crystal  space group  case  measured  functional  remark  calculated electronic band gap [eV]
monoclinic strontium aluminum oxide (SrAl$_4$O$_7$)  C2/c, #15  uniaxial strain ∥ [100]: -3.6%, transverse dimensions constant  SrAl4O7 (C2/c): optical gap 5.11 eV (powder, doped with 15% Dy3+, combustion synthesis, UV absorption)  PBEsol  -  3.93
rhombohedral CdZn$_4$S$_4$Se  R3m, #160  -3.6% [11$\bar{2}$0] uniaxial strain  -  mBJ  -  2.74
cubic YBO$_3$  Pm$\bar{3}$m, #221  -  -  PBEsol  -  2.95
β′-AgZn  -  -2% isotropic strain within the (001) plane  unstrained AgZn (phase not stated): band gap 0 eV (metallic, no gap)  MS2  -  0.00
Sn4S3Se  -  sheet, +0.75% biaxial strain in its plane  -  HSE06@PBE  -  1.27
monoclinic AlGa$_2$BN$_4$  Pm, #6  -  -  optB88-vdW  -  2.94
monoclinic intermetallic AuIn$_4$  C2/m, #12  uniaxial strain ∥ [010]: +1.6%, transverse dimensions constant  -  r²SCAN+rVV10  -  0.00
HgSnSTe  Amm2  -  -  HSE06  -  0.00
trigonal Ge$_3$BrI$_5$  P3m1, #156  -  -  LDA (VWN)  -  1.60
WMoTe4  P-3m1  -  -  GLLB-SC  -  1.05
trigonal InGa$_3$TeSe$_3$  P3m1, #156  1.5 GPa  -  HSE06+D3(BJ)  -  0.60
tetragonal K$_2$BrI  P4/mmm, #123  -  -  RPBE  -  3.26
tetragonal PbTiO$_3$  -  -3% isotropic strain within the (001) plane  -  GW (G0W0 from PBE)  -  3.40
rhombohedral Ga$_5$P$_3$As$_2$  R3m, #160  -  GaAs0.4P0.6 (alloy, F-43m): band gap 2.1 eV (300 K)  r²SCAN0+D4  -  2.66
Co2Pt3PdNi2  Pmm2  -1% biaxial strain in the (100) plane  -  PBE  -  0.00
W2Mo2S7Se  -  sheet, +1% biaxial strain in its plane  -  GFN1-xTB (tight binding)  -  1.50
tetragonal Sb  P4/mmm, #123  -  Sb (amorphous): band gap 0.1 eV  PBE  -  0.00
Ge3Si  Cm  +1.5% biaxial strain in the (001) plane  -  mBJ  -  0.73
corundum-type Ga$_2$O$_3$  -  -  band gap 5.1 eV (α, corundum)  HSE06@PBE  -  3.97
SnSi4Ge5  Imm2  -  -  HSE06@PBE  doubtful: the step to a band edge, which was taken from another method's bands, may not hold here  0.80
rhombohedral hafnium aluminum carbide (Hf$_5$Al$_2$C$_3$)  R$\bar{3}$m, #166  4 GPa  -  PBE  -  0.00
AlTaO4  P-4m2  -  -  GW (G0W0 from PBE)  -  4.72
hexagonal manganese palladium germanide (MnPdGe)  P$\bar{6}$2m, #189  FM ordering  -  r²SCAN  -  0.00
Ga7Te10  R32  at 6 GPa  -  LDA  -  0.60
trigonal InAu$_2$As$_2$P  P3m1, #156  -  -  TPSS  -  0.00
orthorhombic hafnium zirconium tungsten phosphide (HfZrW$_2$P$_4$)  Pmm2, #25  -2.25% isotropic strain within the (010) plane  -  PBEsol  -  0.00
ordered Ba₀.₅Sr₀.₅HfO₃  Imm2  -  -  HSE06@PBE  -  5.66
La4SbAs3  Pm-3m  -  -  PBE  -  0.00
trigonal W$_4$S$_7$Se  P3m1, #156  -0.5% isotropic strain within the (0001) plane  -  HSE06@PBE  -  1.22
monoclinic indium gallium nitride (In$_3$GaN$_4$)  Pm, #6  +2% equibiaxial strain in (001), other strain components zero  -  PBE  -  0.00
monoclinic tungsten sulfide (WS$_3$)  P2$_1$/c, #14  -  -  r²SCAN  -  1.09
trigonal TiPtS$_2$Se$_2$  P$\bar{3}$m1, #164  in the SnPtS$_2$Se$_2$ lattice  -  WC  -  0.00